orthorhombic Lu₂PdCu (space group Pmc2₁) by r2SCAN => D_calc 10.61 g cm⁻³, mean nearest-neighbour distance 2.795 Å, a-axis lattice constant 4.438 Å, unit-cell parameter b 5.354 Å, cell length c 6.845 Å, mean bond length at the Pd site for 9-fold coordination 2.861 Å
monoclinic Ag₂InGaGeO₆ (space group C2) by r2SCAN => D_calc 6.297 g cm⁻³, mean nearest-neighbour distance 1.978 Å, a-axis lattice constant 5.259 Å, unit-cell parameter b 9.144 Å, cell length c 6.324 Å, cell angle beta (conventional cell) 99.42 degrees
orthorhombic ordered Al₀.₅In₀.₅N (space group Cmmm) by r2SCAN => D_calc 5.269 g cm⁻³, mean nearest-neighbour distance 1.951 Å, a-axis lattice constant 7.716 Å, unit-cell parameter b 8.441 Å, cell length c 3.287 Å, mean bond length at the Al site for 4-fold coordination 1.903 Å
monoclinic InAl₅Te₃Se₃ (space group Cm) by r2SCAN+D3(BJ) => D_calc 4.119 g cm⁻³, mean nearest-neighbour distance 2.533 Å, a-axis lattice constant 17.47 Å, unit-cell parameter b 3.960 Å, cell length c 10.58 Å, cell angle beta (conventional cell) 106.7 degrees
monoclinic Cd₂Hg₈SeS₃Te₆ (space group Pm) by r2SCAN => D_calc 7.196 g cm⁻³, mean nearest-neighbour distance 2.705 Å, a-axis lattice constant 7.755 Å, unit-cell parameter b 4.499 Å, cell length c 18.50 Å, cell angle beta (conventional cell) 97.86 degrees
tetragonal TaTi₃V₄Si₄ (space group I4mm) by r2SCAN => D_calc 6.147 g cm⁻³, mean nearest-neighbour distance 2.538 Å, a-axis lattice constant 4.986 Å, cell length c 13.92 Å, mean bond length at the Ta site for 5-fold coordination 2.599 Å, mean bond length at the Ti site for 5-fold coordination 2.598 Å
tetragonal MgCdIr₂Rh₂Al₂ (space group P-4m2) by r2SCAN => D_calc 11.24 g cm⁻³, mean nearest-neighbour distance 2.643 Å, mean bond length at the Mg site for 8-fold coordination 2.631 Å, mean bond length at the Cd site for 8-fold coordination 2.681 Å
orthorhombic ScAlInTe₄ (space group Imma) by r2SCAN => D_calc 5.264 g cm⁻³, mean nearest-neighbour distance 2.746 Å, a-axis lattice constant 8.394 Å, unit-cell parameter b 8.559 Å, cell length c 12.24 Å, mean bond length at the In site for 4-fold coordination 3.021 Å
orthorhombic CaCu₂O₃ (space group Pmmn) by PBEsol => D_calc 5.062 g cm⁻³, mean nearest-neighbour distance 1.984 Å, a-axis lattice constant 3.877 Å, unit-cell parameter b 11.30 Å, cell length c 3.222 Å, mean bond length at the Ca site for 8-fold coordination 2.494 Å; vs observed: a = 9.949 Å (orthorhombic buckled two-leg ladder, 10 K, Pmmn setting, neutron powder diffraction, on the paper's own axes)
monoclinic Fr₄Mg₂SeS₃ (space group Cm) by HSE06 => D_calc 5.103 g cm⁻³, mean nearest-neighbour distance 2.948 Å, a-axis lattice constant 15.98 Å, unit-cell parameter b 6.641 Å, cell length c 7.655 Å, cell angle beta (conventional cell) 116.6 degrees
triclinic CaTiPbO₅ (space group P-1) by PBEsol => D_calc 6.074 g cm⁻³, mean nearest-neighbour distance 2.004 Å, a-axis lattice constant 5.251 Å, unit-cell parameter b 6.195 Å, cell length c 7.389 Å, mean bond length at the Ti site for 4-fold coordination 1.945 Å
tetragonal U₄Sb₄BiAs₃ (space group I-42m) by PBEsol => D_calc 10.81 g cm⁻³, mean nearest-neighbour distance 2.967 Å, a-axis lattice constant 5.874 Å, cell length c 16.68 Å, mean bond length at the Bi site for 12-fold coordination 3.222 Å, mean bond length at the As site for 12-fold coordination 3.208 Å